When InS (R3m, #160) (on the lattice of InSe) is calculated with HSEsol, the calculated direct gap E_g,dir is 0.930 eV. When unstrained InS (β, orthorhombic) is measured, the smallest direct gap is 2.58 eV. We ran r2SCAN meta-GGA on TaNS (P2_1/c, #14) and found that its calculated direct gap E_g,dir is 0.330 eV. We ran HSE06@PBE on PbZn5SeTe5 (P3m1) (on the lattice of CdZn5SeTe5) and found that its calculated direct gap E_g,dir is 1.155 eV. We ran HSE06 hybrid DFT on 2H-CuInO2 (P63/mmc) and found that its calculated direct gap E_g,dir is 2.416 eV. We ran DFT-LDA on spinel Sn3N4 (Fd-3m, #227) and found that its calculated direct gap E_g,dir is 0.477 eV. When it is measured, the band gap is 1.55 eV (γ, spinel). We ran HSE06@PBE on SnGeO2 (Cmc21) and found that its calculated direct gap E_g,dir is 2.933 eV. We ran DFT (PBEsol) on Cs2CuScCl6 (P-3m1, #164) (-1% biaxial strain in the (11-20) plane) and found that its calculated direct gap E_g,dir is 1.713 eV. We ran r2SCAN+D3(BJ) on 4H diamond (C) (P6_3/mmc, #194) and found that its calculated direct gap E_g,dir is 5.574 eV. Experimentally, C (diamond, Fd-3m) has a smallest direct gap of 7.3 eV (Γ25'v to Γ15c). We ran DFT-LDA on ZnAl2Se4 (I-4, #82) (-1% uniaxial strain along [001]) and found that its calculated direct gap E_g,dir is 1.930 eV. As measured, unstrained ZnAl2Se4 (I-4) has a band gap of 3.52 eV (13 K, optical energy gap). We ran r2SCAN meta-GGA on cubic CaZrO3 and found that its calculated direct gap E_g,dir is 4.229 eV. We ran DFT (PBEsol) on InAlO3 (R3c, #161) (+1.5% uniaxial strain along [1-100]) and found that its calculated direct gap E_g,dir is 2.331 eV. We ran HSE06@PBE on a two-dimensional crystal of Ge2SSe and found that its calculated direct gap E_g,dir is 2.072 eV.